{"formula": "Hf3S3Se2Te", "sg": "R3, No. 146", "xc": "r²SCAN+D3(BJ)", "minimum optical phonon frequency ω_min at the Γ point (imaginary modes negative) [cm^-1]": 59.72}
{"formula": "H", "sg": "I4/mmm, No. 139", "case": "at 1 GPa", "xc": "MACE-MPA-0+D3(BJ) (machine-learned potential)", "remark": "without LO-TO splitting", "highest optical phonon frequency at Γ [cm^-1]": 4339, "observed": "H2 (P63/mmc) at ambient pressure: highest zone-centre phonon 4150 cm⁻¹ (coherent Raman spectroscopy of the Q1(0) vibron)"}
{"formula": "In4NSb2As", "sg": "Cm, No. 8", "xc": "DFT-LDA", "electronic density of states near the Fermi level (within about 0.4 eV) [states/eV per atom]": 0.159}
{"formula": "BiBa2KO5", "sg": "Immm, No. 71", "xc": "GW (G0W0@HSE06)", "calculated band-gap energy [eV]": 3.69}
{"formula": "CsMgBr3", "sg": "P63/mmc", "xc": "hybrid DFT (HSE06)", "remark": "without LO-TO splitting", "highest optical phonon frequency at Γ [cm^-1]": 321}
{"formula": "BaBiAsO6", "sg": "P312", "xc": "MACE-MPA-0 (machine-learned potential)", "C44 [GPa]": 27.31, "Hill-averaged Poisson ratio": 0.319, "polycrystalline longitudinal sound velocity [km s⁻¹]": 4.610, "v_t (polycrystal) [km s⁻¹]": 2.378, "Debye characteristic temperature from elastic data [K]": 313.1}
{"formula": "KNaTl2I4", "sg": "P2/m", "xc": "DFT (r2SCAN)", "remark": "without LO-TO splitting", "highest optical phonon frequency at Γ [cm^-1]": 126}
{"formula": "SnZrScC", "sg": "P-6m2, No. 187", "xc": "r²SCAN+SOC", "electronic density of states near the Fermi level (within about 0.2 eV) [states/eV per atom]": 0.317}
{"formula": "GaAgGeS4", "sg": "I-4, No. 82", "xc": "PET-OMAD-S (machine-learned potential)", "heat of formation [eV per atom]": -0.45}
{"formula": "Li2SnGeSe2S2", "sg": "Cm", "xc": "DFT (PBEsol)", "heat of formation [eV per atom]": -0.75}
{"formula": "ZnBa2Ge", "sg": "R3m, No. 160", "xc": "DFT (r2SCAN)", "atomic volume [Å3/atom]": 38.2}
{"formula": "RhMnBaP2", "sg": "I-4m2, No. 119", "xc": "DFT (PBEsol)", "electronic density of states near the Fermi level (within about 0.2 eV) [states/eV per atom]": 0.510, "isotropic shear modulus μ (Hill approximation) [GPa]": 54.63, "Young's modulus E in the Hill approximation [GPa]": 137.4, "C11 [GPa]": 196.8, "C12 [GPa]": 75.73, "C13 [GPa]": 59.35}
{"formula": "AlZnMgBa2", "sg": "Cm, No. 8", "xc": "PET-OMat-S (machine-learned potential)", "max. Γ phonon freq. (computed cell) [cm^-1]": 269.8, "mixing energy relative to Ba2Zn2Al and Ba2Mg2Al in the Immm structure [meV per atom]": 10.78}
{"formula": "Ru2GeZn", "sg": "P4/mmm, No. 123", "xc": "hybrid DFT (HSE06)", "bulk modulus B_0 [GPa]": 209}
{"formula": "Sc2SrO4", "sg": "P21/m, No. 11", "xc": "DFT (r2SCAN)", "heat of formation [eV per atom]": -3.64}
{"formula": "Ga4Mo2TiHf5", "sg": "Cm, No. 8", "xc": "optB88-vdW", "electronic density of states near the Fermi level (within about 0.4 eV) [states/eV per atom]": 0.486}